First-principles data

## HgZn3S3Se in P3m1
MACE-MPA-0 (machine-learned potential) results
shear modulus (VRH average): 24.38 GPa
Hill Young's modulus EH: 64.33 GPa
c11: 90.49 GPa
c12: 45.25 GPa
c13: 36.90 GPa
c33: 116.4 GPa

## Lu2CoAl8 intermetallic in P4/mmm, tetragonal
PET-OMat-S (machine-learned potential) results
shear modulus (VRH average): 66.50 GPa
Hill Young's modulus EH: 159.4 GPa
c11: 180.1 GPa
c12: 40.84 GPa
c13: 42.43 GPa
c33: 181.5 GPa

## MgCu5O6 (magnesium copper oxide) in Cm, monoclinic
MACE-MPA-0 (machine-learned potential) results
shear modulus (VRH average): 17.58 GPa
Hill Young's modulus EH: 50.43 GPa

## ZnVO3 (zinc vanadium oxide) in Cmcm, orthorhombic
MACE-MPA-0 (machine-learned potential) results
shear modulus (VRH average): 24.15 GPa
Hill Young's modulus EH: 67.44 GPa
Poisson's ratio (Voigt–Reuss–Hill average): 0.396
longitudinal wave velocity of the polycrystalline aggregate: 6.147 km/s
transverse sound velocity vt of the polycrystalline aggregate: 2.550 km/s
Debye temperature (elastic): 350.7 K

## CdZnTe2 (cadmium zinc telluride) in I-42d, tetragonal
PBE results
shear modulus (VRH average): 17.27 GPa
Hill Young's modulus EH: 45.13 GPa
relative energy E_rel (reference: P3m1 structure): -20.98 meV atom⁻¹
Poisson's ratio (Voigt–Reuss–Hill average): 0.307
longitudinal wave velocity of the polycrystalline aggregate: 3.380 km/s

## Fe3TeO6 in R3, rhombohedral
PET-OMat-S (machine-learned potential) results
shear modulus (VRH average): 49.88 GPa
Hill Young's modulus EH: 131.3 GPa
c11: 215.2 GPa
c12: 110.3 GPa
c13: 71.55 GPa
c33: 159.3 GPa

## LiCu3Sn2 intermetallic in P-3m1, trigonal
PET-MAD-S 1.6 (machine-learned potential) results
shear modulus (VRH average): 18.64 GPa
Hill Young's modulus EH: 51.41 GPa
c11: 86.71 GPa
c12: 68.07 GPa
c13: 47.66 GPa
c33: 140.5 GPa

## face-centered cubic cobalt
EAM (force field) results
shear modulus (VRH average): 59.92 GPa
Hill Young's modulus EH: 161.4 GPa
c11: 213.5 GPa
c12: 157.4 GPa
c44: 99.09 GPa
experiment: Young's modulus 199.7 GPa (β (fcc), 298 K), C11 225 GPa (298 K), C12 160 GPa (298 K), C44 92 GPa (298 K); Co (P63/mmc): shear modulus 76.8 GPa (single crystal, Voigt-Reuss average of measured single-crystal constants)

## Ta6GeSi in Pm-3, cubic
MACE-MPA-0 (machine-learned potential) results
shear modulus (VRH average): 102.5 GPa
Hill Young's modulus EH: 269.3 GPa
c11: 405.0 GPa
c12: 159.3 GPa
c44: 90.78 GPa
Poisson's ratio (Voigt–Reuss–Hill average): 0.314

## MgCdSe2 (magnesium cadmium selenide) in P3m1, trigonal, lattice parameters set to MgZnSe2 values
PET-OMat-S (machine-learned potential) results
shear modulus (VRH average): 11.12 GPa
Hill Young's modulus EH: 31.72 GPa
c11: 87.34 GPa
c12: 68.42 GPa
c13: 59.45 GPa
c33: 94.11 GPa

## SrIn2Ag in P4/mmm
PET-OMat-S (machine-learned potential) results
shear modulus (VRH average): 16.78 GPa
Hill Young's modulus EH: 43.93 GPa
c11: 52.99 GPa
c12: 31.81 GPa
c13: 28.47 GPa
c33: 61.67 GPa

## CuCoNi2 intermetallic in P-6m2, hexagonal
PET-OMat-S (machine-learned potential) results
shear modulus (VRH average): 76.85 GPa
Hill Young's modulus EH: 202.0 GPa
c11: 301.9 GPa
c12: 141.0 GPa
c13: 103.7 GPa
c33: 330.9 GPa

## Ba2SrTi3O9 in Pm
rigid-ion Morse (force field) results
remark: doubtful
shear modulus (VRH average): 89.53 GPa
Hill Young's modulus EH: 227.3 GPa
Poisson's ratio (Voigt–Reuss–Hill average): 0.270
longitudinal wave velocity of the polycrystalline aggregate: 7.043 km/s
transverse sound velocity vt of the polycrystalline aggregate: 3.956 km/s
Debye temperature (elastic): 563.6 K

## Ga2SbAs3 in Imm2, orthorhombic
PET-MAD-S 1.6 (machine-learned potential) results
shear modulus (VRH average): 26.80 GPa
Hill Young's modulus EH: 66.48 GPa
Poisson's ratio (Voigt–Reuss–Hill average): 0.240
longitudinal wave velocity of the polycrystalline aggregate: 3.781 km/s
transverse sound velocity vt of the polycrystalline aggregate: 2.211 km/s
Debye temperature (elastic): 251.2 K

## CsLiTa2O6 (cesium lithium tantalum oxide) in Pmm2, orthorhombic
MACE-MPA-0 (machine-learned potential) results
remark: doubtful: it relaxed to a cell whose proportions differ from the given one's by over 8%
shear modulus (VRH average): 19.68 GPa
Hill Young's modulus EH: 49.27 GPa
Poisson's ratio (Voigt–Reuss–Hill average): 0.252
longitudinal wave velocity of the polycrystalline aggregate: 3.462 km/s
transverse sound velocity vt of the polycrystalline aggregate: 1.995 km/s
Debye temperature (elastic): 242.7 K

## Hf2ZrC2N in P-3m1
MACE-MPA-0 (machine-learned potential) results
shear modulus (VRH average): 185.3 GPa
Hill Young's modulus EH: 450.4 GPa
c11: 526.1 GPa
c12: 149.9 GPa
c13: 138.6 GPa
c33: 472.5 GPa

## TaNbN2 (tantalum niobium nitride) in P-6m2, hexagonal
PET-OMAD-S (machine-learned potential) results
shear modulus (VRH average): 180.3 GPa
Hill Young's modulus EH: 451.9 GPa
c11: 528.1 GPa
c12: 201.8 GPa
c13: 187.4 GPa
c33: 538.7 GPa

## barium titanate in Pm-3m, cubic, lattice parameters set to BaPbO3 values
SevenNet-0 (machine-learned potential) results
shear modulus (VRH average): 26.95 GPa
Hill Young's modulus EH: 70.99 GPa
c11: 68.60 GPa
c12: 62.63 GPa
c44: 76.09 GPa
experiment: unstrained BaTiO3 (P4mm): shear modulus 37 GPa (298 K), Young's modulus 110 GPa (298 K, poled ceramic)

## PtCuAlAs (platinum copper aluminum arsenide) in Pmn21, orthorhombic
MACE-MPA-0 (machine-learned potential) results
remark: doubtful: it relaxed to a cell whose proportions differ from the given one's by over 8%
shear modulus (VRH average): 21.80 GPa
Hill Young's modulus EH: 61.27 GPa

## IrPt3Ge2Si2 in Pm
MACE-MPA-0 (machine-learned potential) results
shear modulus (VRH average): 63.96 GPa
Hill Young's modulus EH: 171.8 GPa
Poisson's ratio (Voigt–Reuss–Hill average): 0.343
longitudinal wave velocity of the polycrystalline aggregate: 4.564 km/s
transverse sound velocity vt of the polycrystalline aggregate: 2.229 km/s
Debye temperature (elastic): 297.2 K

## Sc5GaN6 (scandium gallium nitride) in C2/m, monoclinic, lattice parameters set to Sc5InN6 values
PBEsol results
shear modulus (VRH average): 121.2 GPa
Hill Young's modulus EH: 295.5 GPa
Poisson's ratio (Voigt–Reuss–Hill average): 0.219
longitudinal wave velocity of the polycrystalline aggregate: 8.555 km/s
transverse sound velocity vt of the polycrystalline aggregate: 5.131 km/s

## KAgGeF6 in F-43m, cubic
PBE results
shear modulus (VRH average): 9.59 GPa
Hill Young's modulus EH: 26.51 GPa
c11: 58.94 GPa
c12: 26.87 GPa
c44: 6.71 GPa

## ZnB12C2 in R-3m, rhombohedral
PET-OMAD-S (machine-learned potential) results
shear modulus (VRH average): 191.4 GPa
Hill Young's modulus EH: 434.3 GPa
c11: 509.3 GPa
c12: 106.2 GPa
c13: -24.64 GPa
c33: 649.7 GPa

## AuGaSTe in Pm, monoclinic
PET-OMat-S (machine-learned potential) results
shear modulus (VRH average): 7.73 GPa
Hill Young's modulus EH: 19.94 GPa
Poisson's ratio (Voigt–Reuss–Hill average): 0.290
longitudinal wave velocity of the polycrystalline aggregate: 2.052 km/s
transverse sound velocity vt of the polycrystalline aggregate: 1.116 km/s
Debye temperature (elastic): 121.3 K